AlAuO2 in P4/mmm, No. 123 by rVV10 → average Fermi velocity 1.924 10⁵ m/s
TiTaRu2 in P4/mmm, -1% biaxial strain in the (001) plane by DFT-PBE → average Fermi velocity 3.496 10⁵ m/s
B11 AgTi in P4/nmm, No. 129 by DFT-PBEsol (remark: doubtful) → average Fermi velocity 2.640 10⁵ m/s
SnHgS2 in P4mm, No. 99 by DFT (LDA) → average Fermi velocity 7.925 10⁵ m/s
AlCu2Ag in P-6m2, No. 187 by DFT-r2SCAN → average Fermi velocity 10.07 10⁵ m/s
WNi in P4/mmm, -2.4% biaxial strain in the (001) plane by DFT-r2SCAN → average Fermi velocity 4.025 10⁵ m/s
Co2NF in R3m, No. 160 by PBE+U → average Fermi velocity 3.204 10⁵ m/s, highest spin magnetic moment among all atomic sites 2.081 μ_B
YAgOTe in R3m by DFT-PBEsol → average Fermi velocity 2.496 10⁵ m/s
GeSb in Fm-3m, No. 225, +2% biaxial strain parallel to (001) by RPBE+SOC → average Fermi velocity 13.27 10⁵ m/s
hcp Sr by AM05 (remark: doubtful) → average Fermi velocity 2.455 10⁵ m/s
Co2AgNi in P4/mmm, No. 123 by DFT-PBE (remark: doubtful) → average Fermi velocity 2.402 10⁵ m/s
In3Lu in Pm-3m, No. 221 by rev-vdW-DF2 (remark: doubtful) → average Fermi velocity 7.521 10⁵ m/s
bcc Au by DFT-PBE → average Fermi velocity 13.64 10⁵ m/s, elastic stiffness coefficient c11 136.2 GPa, elastic stiffness coefficient c12 146.4 GPa, elastic stiffness coefficient c44 60.11 GPa
B2 LuAu in Pm-3m, +2% biaxial strain in the (001) plane by DFT-PBEsol → average Fermi velocity 7.016 10⁵ m/s, mean in-plane normal stress in the tension-positive convention 2.231 GPa
NiSe in P42/mmc, +3% uniaxial strain along [001] by DFT-PBEsol → average Fermi velocity 1.988 10⁵ m/s, ΔE vs. the undeformed cell 4.419 meV atom⁻¹, tension-positive uniaxial stress 2.305 GPa
L12-ordered PdFe3 by r2SCAN+rVV10 (remark: doubtful) → average Fermi velocity 3.064 10⁵ m/s
NiCoMo2 in Pmmm, No. 47 by r2SCAN+rVV10 (remark: doubtful) → average Fermi velocity 3.333 10⁵ m/s
AuCu3-type Sn3Y in Pm-3m, No. 221, -1.2% axial strain in the [111] direction by DFT (LDA) → average Fermi velocity 7.011 10⁵ m/s
AgPt3 in Cmmm, No. 65 by DFT (LDA) (remark: doubtful) → average Fermi velocity 4.590 10⁵ m/s
Al3Ni in R-3m, No. 166, +1.5% (0001) biaxial strain, out-of-plane dimension fixed by rev-vdW-DF2 (remark: doubtful) → average Fermi velocity 6.508 10⁵ m/s
MnAs in P63/mmc, started as wurtzite by DFT (LDA) (remark: not the ground state; doubtful) → average Fermi velocity 3.277 10⁵ m/s
ordered Ta0.5Nb0.5C in P4/mmm, No. 123 by DFT-PBEsol (remark: doubtful) → average Fermi velocity 8.659 10⁵ m/s
GaAgO2 in P3m1, No. 156 by DFT-PBE → average Fermi velocity 1.279 10⁵ m/s
Ag by TPSS → average Fermi velocity 14.42 10⁵ m/s
LiCuF2 in P4/mmm by DFT-PBEsol → average Fermi velocity 2.098 10⁵ m/s
AlBiPAs in Pmm2, No. 25, at a pressure of 1 GPa by revTPSS → average Fermi velocity 5.736 10⁵ m/s
ordered Ta0.5Nb0.5P in Pmm2, No. 25 by DFT-PBEsol (remark: doubtful) → average Fermi velocity 3.520 10⁵ m/s
hcp Mg, at a pressure of 1.5 GPa by revTPSS → average Fermi velocity 9.820 10⁵ m/s
InBi in P4/nmm, -1.2% uniaxial strain along [001] by PBE+D3(BJ) → average Fermi velocity 6.554 10⁵ m/s, ΔE vs. the undeformed cell 0.573 meV atom⁻¹, tension-positive uniaxial stress -0.353 GPa
hcp Co in P63/mmc by DFT-PBEsol → average Fermi velocity 3.743 10⁵ m/s, spin polarization near the Fermi level -61.06 %, highest spin magnetic moment among all atomic sites 1.563 μ_B, free-carrier plasma energy averaged over all directions 6.356 eV, ωp (basal plane) 6.125 eV, Drude plasma energy ħω_p along the c axis 6.795 eV [experiment: ordered moment = 1.71 μB (powder, for Co), plasma energy = 3.97 eV (Drude fit by eye to infrared optical constants)]
SnCa in Cmcm, No. 63, using the CaAg cell parameters by PBE+D3(BJ) (remark: doubtful) → average Fermi velocity 4.387 10⁵ m/s
AlScAs2 in P4/mmm, No. 123 by DFT-PBE → average Fermi velocity 5.915 10⁵ m/s